First-principles data

Q: What does revPBE give for V3In2N [No. 213]?
A: The calculated band gap is 0.0 eV.

Task: estimate the r2SCAN meta-GGA result for GeSiO4 [No. 4].
Answer: shortest distance from Ge to its first shell of neighbours 1.720 Å and longest distance from Ge to its first shell of neighbours 1.738 Å

Q: What does DFT (PBEsol) give for lanthanum scandium oxide [No. 156] (at a pressure of 6 GPa) (remark: without LO-TO splitting)?
A: The highest zone-center phonon is 591 cm-1.

Q: What does DFT (PBE) give for CsW2O6 [No. 227]?
A: The lattice constant a is 10.44 Å, the density is 6.970 g/cm³, the mean distance to the nearest neighbour is 2.097 Å, the shortest distance from Cs to its first shell of neighbours is 3.291 Å and the longest distance from Cs to its first shell of neighbours is 3.291 Å.
When CsW2O6 (Fd-3m) is measured, a = 10.321 Å (single crystal, 250 K, synchrotron single-crystal X-ray diffraction).

Task: estimate the DFT (PBE) result for scandium mononitride [No. 225].
Answer: density of states within about 0.2 eV of the Fermi level 0.026 states/eV per atom

Q: What does r2SCAN+rVV10 give for sodium bisulfide [No. 11] (+1.8% [001]/[010] shear strain)?
A: The calculated smallest direct gap is 3.932 eV.

Q: What does MACE-MPA-0+D3(BJ) (machine-learned potential) give for GaScO3 [P3m1]?
A: The volume is 12 Å³/atom.

Task: estimate the PET-OMat-S (machine-learned potential) result for Mg2LaNi9 [No. 166] (+1% biaxial (0001) strain at constant perpendicular cell length).
Answer: energy relative to the unstrained cell 2.407 meV/atom and mean in-plane stress, positive in tension 2.761 GPa

Task: estimate the SevenNet-l3i5 (machine-learned potential) result for Ti3TaCo8 [No. 160].
Answer: volume 12 Å³/atom

Q: What does GW (G0W0@PBE) give for CaZnO2 [No. 156]?
A: The calculated smallest direct gap is 3.106 eV.

Task: estimate the PET-OMat-S (machine-learned potential) result for Ti2TaWRu4 [P4/mmm].
Answer: lowest optical phonon at the zone centre (negative if imaginary) 60.27 cm⁻¹

Task: estimate the DFT (PBEsol) result for WMoO6 [No. 103] ((001) plane strained biaxially by -0.8%).
Answer: strain normal to the (001) plane 0.305 %